Computed values

Within r²SCAN+rVV10 and r²SCAN, CuInGeSe4 (space group I-4) is found to have an electron–LO-phonon coupling constant αe of 0.271, a polaronic binding energy of a conduction electron of 6.3 meV, an e⁻ polaron eff. mass of 0.16 mₑ, a hole–LO-phonon Fröhlich coupling αh of 0.536, an E_bind of the hole polaron of 13 meV and a polaron-renormalized hole effective mass of 0.71 mₑ.
Within r²SCAN+U, monoclinic lithium cobalt phosphate (LiCoPO₄) (space group C2/c) is found to have an average volume per atom of 9.8 Å³ per atom. As measured, LiCoPO4 (Pnma) has a volume of 10.11 Å³/atom (300 K, diffraction).